GGA-PBE run on L12-ordered PtFe3 finished: average volume per atom = 13 Å3/atom; vs experiment: volume = 14.49 Å³/atom (diffraction)
CHGNet 0.3.0 (machine-learned potential) run on PtNiSi2 (Pmc21) finished: average volume per atom = 14 Å3/atom
MACE-MPA-0 (machine-learned potential) run on VO2 (Pnma) (remark: doubtful: it relaxed to a cell whose proportions differ from the given one's by over 8%) finished: average volume per atom = 17 Å3/atom; vs experiment: VO2 (P21/c): volume = 9.79 Å³/atom (diffraction)
Stillinger-Weber (force field) run on HgZnSe2 (R3m) finished: average volume per atom = 25 Å3/atom
GGA-PBE run on hexagonal close-packed Y finished: average volume per atom = 33 Å3/atom; vs experiment: volume = 33.01 Å³/atom (diffraction)
GGA-PBEsol run on La5AlO9 (R3) finished: average volume per atom = 15 Å3/atom
MACE-MPA-0+D3(BJ) (machine-learned potential) run on LaCuOSe (P4/nmm), -2% [100] uniaxial strain finished: average volume per atom = 17 Å3/atom; vs experiment: unstrained LaCuOSe (P4/nmm): volume = 18.19 Å³/atom (diffraction)
GGA-PBE run on WSiC2 (R3m) finished: average volume per atom = 12 Å3/atom